At the optB88-vdW level, monoclinic ScYAl2N4 (P2/m) shows a calculated Eg of 0.70 eV. At the DFT-PBEsol level, tetragonal Y2O2Te (I4/mmm) (ε_biax = +1.6% in the (110) plane, all other strains zero) shows a ⟨dNN⟩ of 2.475 Å, a d_min(O–first shell) of 2.236 Å and a maximum first-shell bond length around oxygen of 2.236 Å. At the DFT-r2SCAN level, cubic Mg2RuH6 (Fm-3m) shows an ε(0) of 17.3. According to DFT (LDA), tetragonal V2IrRh5 (I4/mmm) has a calculated Eg of 0.00 eV. At the DFT-PBEsol level, Pd2Al (C2/m) shows a calculated Eg of 0.00 eV. At the GW (G0W0@r²SCAN) level, tetragonal CsRbLi2Te2 (P4mm) shows a calculated Eg of 3.76 eV. At the DFT-HSE06 level, CaAlAs (I4/mmm) (remark: doubtful: the cell is unstable against strain in DFT) shows a stiffness matrix element C11 of 54.84 GPa, a stiffness matrix element C12 of 82.09 GPa, a stiffness matrix element C13 of 24.52 GPa, a stiffness matrix element C33 of 90.32 GPa and a stiffness matrix element C44 of 32.03 GPa. According to N12, VNi2Ga (Fm-3m) has an atomic volume of 11.8 A^3/atom. Experimentally, it has a volume of 12.23 Å³/atom (diffraction). According to B3LYP, cubic Rb2SiH6 (Fm-3m) has a calculated lowest direct bandgap of 4.208 eV. At the DFT-HSE06 level, orthorhombic SrN6 (Fddd) (under 7.5 GPa pressure) shows a maximum first-shell bond length around strontium of 2.634 Å and a ΔV/V0 of -13.94 %. According to PET-OMAD-S+D3(BJ) (machine-learned potential), monoclinic Br2ICl (C2/m) has an atomic volume of 29.2 A^3/atom. At the DFT-PBEsol level, tetragonal IrPtSn4 (P4/mmm) shows an atomic volume of 21.7 A^3/atom. At the rev-vdW-DF2 level, trigonal BiSCl (P3m1) shows a lowest optical phonon frequency at Γ (imaginary shown as negative) of 100.8 cm^-1, a lattice thermal conductivity (κxx + κyy + κzz)/3 at 300 K of 3.007 W/m·K, a κL perpendicular to c at 300 K of 3.994 W/m·K, a c-axis κ_lat at 300 K of 1.034 W/m·K and a mean κ_lat of the monoisotopic crystal at T = 300 K of 3.016 W/m·K. According to LDA (VWN), trigonal TaRe2MoP4 (P3m1) has a calculated Eg of 0.00 eV. According to PET-OMat-S (machine-learned potential), cubic MnCu2Ga (Fm-3m) (remark: without LO-TO splitting) has a highest-frequency Γ mode without LO–TO splitting of 222 cm^-1. At the DFT-PBEsol level, tetragonal CuGaBr4 (I-4) shows a lowest optical phonon frequency at Γ (imaginary shown as negative) of 40.90 cm^-1, an average electronic part of the relative permittivity of 4.122 and a static refractive index n(0) averaged over directions of 2.030. According to DFT-r2SCAN, orthorhombic MgSnS3 (Pnma) has a lowest optical phonon frequency at Γ (imaginary shown as negative) of -115.9 cm^-1. At the DFT-PBEsol level, tetragonal FeCuN (P4/nmm) (under 8 GPa pressure) shows a net spin moment of 0.63 μB per atom. According to r²SCANh, rhombohedral Sr2AuO2Br (R-3m) has a calculated Eg of 3.68 eV. At the DFT (LDA) level, rhombohedral InGa2BSb4 (R3m) shows a D(E) averaged from about 0.2 eV below to about 0.2 eV above EF of 0.083 states/eV per atom. According to HISS, tetragonal NiCu3 (P4/mmm) has a calculated Eg of 0.00 eV. In experiments on Cu0.75Ni0.25 (alloy, Fm-3m), the band gap is 0 eV (metallic, no gap). At the DFT-PBEsol level, rhombohedral ScIn2AlN4 (R3m) shows a calculated Eg of 1.55 eV. According to OFR2, tetragonal CaRu2Zn2B (P4/mmm) has an atomic volume of 15.6 A^3/atom. At the PET-OMAD-S (machine-learned potential) level, rhombohedral Hf5Ga2C3 (R-3m) (under 12 GPa pressure) (remark: without LO-TO splitting) shows a highest-frequency Γ mode without LO–TO splitting of 667 cm^-1. According to TPSSh, orthorhombic Ga3AlAs2Sb2 (Pmm2) (ε_biax = +1.6% in the (100) plane, all other strains zero) has a calculated Eg of 0.58 eV. At the optB88-vdW level, orthorhombic Mo3Rh (Immm) shows a D(E) averaged from about 0.2 eV below to about 0.2 eV above EF of 1.038 states/eV per atom and a ⟨vF⟩ of 3.587 10⁵ m/s. According to DFT-PBEsol, cubic ReFe2In (Fm-3m) (remark: doubtful: a reported test of magnetic order or of stability may not show what is said of it) has a net spin moment of 0.55 μB per atom. According to LDA (VWN), AlB2-type WB2 has a D(E) averaged from about 0.4 eV below to about 0.4 eV above EF of 0.437 states/eV per atom. At the PET-OMAD-S (machine-learned potential) level, tetragonal NbW3 (P4/mmm) shows a formation energy per atom of -0.03 eV/atom. According to rVV10, monoclinic TiSn2Se6 (C2/m) (under uniaxial strain of -1.2% in the [010] direction) has a lowest optical phonon frequency at Γ (imaginary shown as negative) of -77.49 cm^-1. At the DFT-PBEsol level, rhombohedral Hf3N4 (R-3m) (remark: doubtful) shows a c-axis κ_lat at 300 K of 6.597 W/m·K. According to DFT-PBEsol, tetragonal MgAgF4 (I4/mcm) has an atomic volume of 11.6 A^3/atom.